DFT results

When PoTeCl2 in C2/m is calculated with HSE06+D3(BJ), the calculated band gap is 1.12 eV.
We ran rSCAN on LuSeCl in F-43m and found that its ΔHf is -2.09 eV atom⁻¹.
When tetragonal CsCuI2 in P4/nmm is calculated with HSE06 hybrid DFT, the atomic volume is 39.7 Å³/atom.
We ran PBEsol+D3 on tetragonal Ga2AlBN4 in P-42m (remark: without LO-TO splitting) and found that its highest optical phonon frequency at Γ is 765 cm-1.
We ran PET-MAD-S 1.6 (machine-learned potential) on orthorhombic Ba2SrY in Pmmm and found that its lowest optical-branch frequency at the BZ center (negative for an imaginary mode) is 16.00 cm-1.
When orthorhombic AgBiSCl2 in Cmcm is calculated with r2SCAN meta-GGA (remark: without LO-TO splitting), the highest optical phonon frequency at Γ is 310 cm-1.
We ran WC on orthorhombic Cs2Rb2AuI2Br in Cmmm and found that its atomic volume is 46.0 Å³/atom.
We ran GFN1-xTB (tight binding) on tetragonal In4NP2As in P-4m2 and found that its lowest optical-branch frequency at the BZ center (negative for an imaginary mode) is 24.58 cm-1.
We ran vdW-DF2 on monoclinic Sn2TiTe6 in C2/m and found that its calculated band gap is 0.00 eV.
Measurements on MgNb2O6 (Pbcn) find a volume of 11.31 Å³/atom (diffraction). When MgNb2O6 in C2/m is calculated with SevenNet-0 (machine-learned potential), the atomic volume is 13.0 Å³/atom.
When tetragonal magnesium orthogermanate in I-42m is calculated with rigid-ion Morse (force field) (remark: doubtful: it relaxed to a cell whose proportions differ from the given one's by over 8%), the lowest optical-branch frequency at the BZ center (negative for an imaginary mode) is 227.2 cm-1.
We ran DFT (PBEsol) on BeZn3S3Se in R3m and found that its ΔHf is -0.81 eV atom⁻¹.